PbSb2Te4 [R-3m] was studied in SCAN (remark: doubtful: it includes the strain energy of another functional's geometry), where its formation energy equals -0.18 eV per atom.

Within GLLB-SC, ordered In0.25Ga0.25Al0.5N [Pm] (+2% biaxial strain in the (001) plane) is found to have a computed minimum direct band gap of 2.745 eV.

4H-Ge (-1.5% biaxial strain in the (0001) plane) was studied in PBE0, where its computed minimum direct band gap equals 1.153 eV.

NiPtGeSi [P2_1/m] (-1.5% uniaxial strain along [010]) was studied in PET-MAD-S 1.6 (machine-learned potential), where its total energy per atom referenced to zero strain equals 1.031 meV per atom and its uniaxial stress σ (positive in tension) equals -1.568 GPa.

LiLaVAs2 [Pmmm] (spins alternating (001) planes) was studied in GGA-PBEsol, where its net magnetic moment μ equals 0.00 Bohr magnetons per atom.

Within DFT-LDA, NaAg3Li4S4 [P-43m] is found to have a cell volume per atom of 17.1 Å^3/atom.

Ti3VSi4 [Pmmm] was studied in GGA-PBEsol, where its a-axis lattice constant equals 3.503 Å, its b-axis lattice constant equals 4.179 Å, its c-axis lattice parameter equals 7.522 Å, its crystal density equals 4.628 g/cm^3 and its average distance from each atom to its closest neighbor equals 2.557 Å.

Within GGA-PBE, a two-dimensional structure of PtSnSe4 is found to have an a-axis lattice constant of 3.813 Å, a b-axis lattice constant of 6.588 Å, an average distance from each atom to its closest neighbor of 2.571 Å, a height difference Δz between the highest and lowest atoms of 3.020 Å, a distance from selenium to the closest atom in its first coordination shell of 2.540 Å and a longest Se–neighbour distance in the first coordination sphere of 2.735 Å.

Within MACE-MPA-0 (machine-learned potential), HfSiC2 [P3m1] (remark: without LO-TO splitting) is found to have a top zone-centre optical mode of 716 cm^-1.

TiCoSi [P-62m] (-3% biaxial strain in the (0001) plane) was studied in SCAN, where its N(E) within ~0.2 eV of EF equals 0.521 states/eV per atom.

Within revPBE, CrK3F7 [P4/mbm] is found to have a net magnetic moment μ of 0.18 Bohr magnetons per atom.

ordered In0.75Ga0.25P [R3m] was studied in r2SCAN meta-GGA, where its crystal density equals 4.590 g/cm^3, its average distance from each atom to its closest neighbor equals 2.478 Å, its a-axis lattice constant equals 4.095 Å, its c-axis lattice parameter equals 40.22 Å and its average distance from the P site to its 4 nearest neighbors equals 2.510 Å.

WTeO6 [R-3] was studied in GGA-PBE, where its crystal density equals 6.617 g/cm^3, its average distance from each atom to its closest neighbor equals 1.919 Å, its a-axis lattice constant equals 5.171 Å, its c-axis lattice parameter equals 13.25 Å and its average distance from the O site to its 2 nearest neighbors equals 1.923 Å.

Al2PdSi2 [P-3m1] was studied in GGA-PBE (remark: doubtful: it includes the strain energy of another functional's geometry), where its formation energy equals -0.05 eV per atom.

TaMoGeSi3 [Amm2] was studied in PET-OMat-S (machine-learned potential), where its G_Hill equals 137.8 GPa and its modulus of elasticity (Hill average) equals 328.4 GPa.

ordered Cu2Sb0.25As0.75 [Amm2] (+0.5% biaxial strain in the (010) plane) was studied in PET-OMAD-S (machine-learned potential), where its cell volume per atom equals 14.3 Å^3/atom.

Measurements on CuCl (F-43m) find a shear modulus of 8.9 GPa and a Young's modulus of 24.8 GPa. wurtzite CuCl was studied in MACE-MPA-0 (machine-learned potential), where its G_Hill equals 9.33 GPa, its modulus of elasticity (Hill average) equals 25.79 GPa, its C11 equals 46.75 GPa, its C12 equals 30.64 GPa, its C13 equals 29.01 GPa and its C33 equals 61.02 GPa.

Within PET-OMat-S+D3(BJ) (machine-learned potential), WSeS [P-3m1] (+2.4% uniaxial strain along [1-100]) is found to have a cell volume per atom of 19.0 Å^3/atom.

Within GGA-PBEsol, SnGaV6 [Pm-3] (no spin) is found to have a cell volume per atom of 13.9 Å^3/atom.

Experimentally, GaMn3 (I4/mmm) has an ordered moment of 3 μB (powder, for Mn, neutron diffraction). GaMn3 [Pm-3n] was studied in GGA-PBE, where its N(E) within ~0.2 eV of EF equals 1.382 states/eV per atom, its spin polarization near the Fermi level equals 33.49 % and its largest on-site spin moment equals 0.320 Bohr magnetons.

Experimentally, TiN (Fm-3m) has a bulk modulus of 318 GPa (rock-salt). rock-salt TiN was studied in DFT-LDA, where its compression modulus equals 321 GPa.

Within GGA-PBEsol, ordered In0.5Al0.5P0.5Sb0.5 [Pmm2] is found to have an a-axis lattice constant of 5.236 Å, a b-axis lattice constant of 5.239 Å, a c-axis lattice parameter of 3.153 Å, a crystal density of 5.654 g/cm^3 and an average distance from each atom to its closest neighbor of 2.697 Å.

In experiments on RhNb (Pmma), the volume is 15.25 Å³/atom (diffraction). Within r2SCAN meta-GGA, RhNb [Pmma] is found to have a cell volume per atom of 15.7 Å^3/atom.

Within r2SCAN meta-GGA, ZnAg [Fd-3m] is found to have a N(E) within ~0.2 eV of EF of 0.237 states/eV per atom and a mean carrier speed at the Fermi energy of 14.77 10⁵ m/s.

In experiments on NbPO5 (P4/n), the volume is 11.97 Å³/atom (298 K, diffraction). high-temperature tetragonal NbPO5 (started as P4/n) was studied in GGA-PBEsol, where its cell volume per atom equals 12.1 Å^3/atom.

ordered Ge0.75Si0.25 [P-4m2] was studied in MS2, where its formation energy equals 0.02 eV per atom.

CuLiB2C2 [Imm2] (+1.6% uniaxial strain along [001]) was studied in GGA-PBEsol, where its a-axis lattice constant equals 2.757 Å, its c-axis lattice parameter equals 4.809 Å, its crystal density equals 3.955 g/cm^3, its average distance from each atom to its closest neighbor equals 1.757 Å, its distance from boron to the closest atom in its first coordination shell equals 1.588 Å and its longest B–neighbour distance in the first coordination sphere equals 1.623 Å.

A two-dimensional structure of CrSnTe3 (on the lattice of GeCrTe3) was studied in PW91, where its computed bandgap energy equals 0.00 eV.

Within PBE+D3(BJ), InAl2Sb3 [P1] (+1.5% uniaxial strain along [001]) is found to have a computed bandgap energy of 0.72 eV.

In experiments on Si3N4 (amorphous) at ambient pressure, the band gap is 5.0 eV (stoichiometric). beta-Si3N4 (at 2.5 GPa) was studied in HSE06@PBE, where its computed bandgap energy equals 5.82 eV.

Within vdW-DF, AlInO3 [Imma] is found to have a lowest optical phonon frequency at Γ (imaginary shown as negative) of 53.33 cm^-1.

Within vdW-DF-cx, Al6Cu2Ru [I4/mmm] is found to have a N(E) within ~0.2 eV of EF of 0.434 states/eV per atom.